* Ti<sub>3</sub>Pt<sub>2</sub>NiSi<sub>3</sub> (No. 156), under uniaxial strain of +1% in the [11-20] direction: r2SCAN meta-GGA lattice constant a 4.079 Å, lattice constant c 9.978 Å, density 7.764 g/cm³, mean distance to the nearest neighbour 2.456 Å, shortest distance from Ni to its first shell of neighbours 2.377 Å, longest distance from Ni to its first shell of neighbours 2.488 Å
* SnZnSe<sub>2</sub> (No. 186): r2SCAN+rVV10 lattice constant a 3.968 Å, lattice constant c 16.08 Å, density 5.179 g/cm³, mean distance to the nearest neighbour 2.548 Å
* fergusonite LuTaO<sub>4</sub> (No. 15): HSE06 hybrid DFT lattice constant a 6.923 Å, lattice constant b 10.88 Å, lattice constant c 5.030 Å, density 9.720 g/cm³, mean distance to the nearest neighbour 1.955 Å, β of the conventional cell 130.7 °; vs observed: LuTaO4 (phase not stated): density = 9.75 g/cm³
* CaLa2HfO6 (P-6m2): r2SCAN meta-GGA lattice constant a 3.849 Å, lattice constant c 12.55 Å, density 6.112 g/cm³, mean distance to the nearest neighbour 2.175 Å
* LaMn<sub>2</sub>SiN (No. 63), under uniaxial strain of +0.75% in the [100] direction: r2SCAN meta-GGA lattice constant a 3.903 Å, lattice constant b 11.38 Å, lattice constant c 7.250 Å, density 5.998 g/cm³, mean distance to the nearest neighbour 2.198 Å, shortest distance from N to its first shell of neighbours 1.923 Å
* Ta<sub>2</sub>TiWCo<sub>8</sub> (No. 115), at 6 GPa: r2SCAN meta-GGA lattice constant a 4.708 Å, lattice constant c 6.649 Å, density 12.00 g/cm³, mean distance to the nearest neighbour 2.472 Å, shortest distance from Co to its first shell of neighbours 2.341 Å, longest distance from Co to its first shell of neighbours 2.367 Å
* Sr<sub>3</sub>SiO (No. 62), biaxial ε<sub>∥</sub> = -2.4%, (001) plane: r2SCAN meta-GGA lattice constant a 6.981 Å, lattice constant b 9.866 Å, lattice constant c 7.241 Å, density 4.088 g/cm³, mean distance to the nearest neighbour 2.649 Å, shortest distance from Si to its first shell of neighbours 3.164 Å; vs observed: Sr3SiO (Pnma): a = 7.12, b = 10.07, c = 7.12 Å (powder X-ray diffraction, on the paper's own axes)
* Pt<sub>2</sub>Ag<sub>5</sub>Au<sub>5</sub> (No. 47), under uniaxial strain of +1% in the [010] direction: r2SCAN meta-GGA lattice constant a 4.028 Å, lattice constant b 4.160 Å, lattice constant c 12.19 Å, density 15.57 g/cm³, mean distance to the nearest neighbour 2.848 Å, shortest distance from Au to its first shell of neighbours 2.811 Å
* CoNiCu (No. 156): DFT (PBEsol) lattice constant a 2.462 Å, lattice constant c 6.100 Å, density 9.393 g/cm³, mean distance to the nearest neighbour 2.434 Å
* RhSn<sub>2</sub> (No. 140), biaxial ε<sub>∥</sub> = +1%, (110) plane: r2SCAN meta-GGA lattice constant a 6.443 Å, lattice constant c 5.785 Å, density 9.413 g/cm³, mean distance to the nearest neighbour 2.809 Å, shortest distance from Sn to its first shell of neighbours 2.800 Å, longest distance from Sn to its first shell of neighbours 3.574 Å; vs observed: unstrained RhSn2 (CoGe2 type): density = 9.39 g/cm³ (low-temperature form); unstrained RhSn2 (high-temperature form, CuAl2 type (C16), I4/mcm): a = 6.412, c = 5.655 Å (X-ray diffraction)
* ordered Mg<sub>0.5</sub>Cd<sub>0.5</sub>CoNiIn (No. 115), at 6 GPa: DFT (PBEsol) lattice constant a 4.242 Å, lattice constant c 6.090 Å, density 9.115 g/cm³, mean distance to the nearest neighbour 2.603 Å, shortest distance from Ni to its first shell of neighbours 2.594 Å, longest distance from Ni to its first shell of neighbours 2.628 Å
* Ga<sub>2</sub>In<sub>5</sub>As<sub>2</sub>Sb<sub>5</sub> (No. 160), at 1 GPa: r2SCAN meta-GGA lattice constant a 4.433 Å, lattice constant c 76.17 Å, density 5.657 g/cm³, mean distance to the nearest neighbour 2.661 Å, shortest distance from Sb to its first shell of neighbours 2.638 Å, longest distance from Sb to its first shell of neighbours 2.827 Å